According to r2SCAN meta-GGA, MgCd₃ZnTe₅ (Cm) has a ΔH_f of -0.66 eV atom⁻¹.
At the PET-MAD-S 1.6 (machine-learned potential) level, Ti₂NbN₃ (P-3m1) shows a lowest zone-center optical phonon frequency (negative if imaginary) of 142.1 1/cm.
According to PET-OMat-S (machine-learned potential), AuNiAl₄ (Cccm) (remark: without LO-TO splitting) has a top zone-centre optical mode of 344 1/cm.
According to PBE+D3(BJ), MgSnO₂ (P4mm) has a volume of 17.1 Å³/atom.
According to PET-OMat-S (machine-learned potential), NiMnSSe (R3m) has a volume of 15.6 Å³/atom.
At the DFT (PBEsol) level, YGa₂AlO₆ (Cm) shows a volume of 11.5 Å³/atom.
According to DFT (PBE), Ag4CuNiIn2 (Pmm2) has a ρ_calc of 9.464 g/cm3, a mean nearest-neighbour distance of 2.816 Å, a lattice parameter a of 4.682 Å, a cell length b of 5.676 Å, a unit-cell edge length c of 5.173 Å and an average distance from the In site to its 12 nearest neighbors of 2.904 Å.
At the DFT (PBE) level, Cd₃ZnS₂Se₂ (Pm) (under uniaxial strain of -0.75% in the [010] direction) shows a lattice parameter a of 6.916 Å, a cell length b of 4.152 Å, a unit-cell edge length c of 7.304 Å, a ρ_calc of 4.946 g/cm3, a mean nearest-neighbour distance of 2.513 Å and a minimum first-shell distance around Se of 2.497 Å.
According to revPBE+D3(BJ), In2Ga2PAs2Sb (Pmm2) has a volume of 26.1 Å³/atom.
According to MACE-MPA-0 (machine-learned potential), NbP (Fm-3m) has a volume of 15.2 Å³/atom.
According to r2SCAN meta-GGA, CaNiV₂O₇ (Pmmn) has a largest local spin magnetic moment μ_spin of 1.740 μB.
According to HSE06@PBE, MgZnO2 (P3m1) (-0.8% uniaxial strain along [0001]) has a theoretical band-gap energy of 3.48 eV. Experimentally, Mg0.5Zn0.5O (alloy) has a band gap of 4.5 eV (film, metastable solid solution).
At the DFT-LDA level, Sr₂TiSnO₆ (I4/m) shows a volume of 12.3 Å³/atom.
At the DFT (PBEsol) level, Co₂Pt₅NiSi₈ (Cm) (uniaxially strained by +2% along [100], zero transverse strain) shows a mean nearest-neighbour distance of 2.332 Å, a minimum first-shell distance around Ni of 2.364 Å and a maximum first-shell bond length around nickel of 2.853 Å.
According to PW91, SnSi2 (I4/mmm) (remark: doubtful: it includes the strain energy of another functional's geometry) has a ΔE relative to I-4m2 of 266.3 meV/atom.
According to PET-OMat-S (machine-learned potential), stannite Cu₂ZnGeSe₄ (under 4 GPa pressure) has a volume of 21.3 Å³/atom. In the lab, Cu2ZnGeSe4 (I-42m) at ambient pressure shows a volume of 21.73 Å³/atom (diffraction).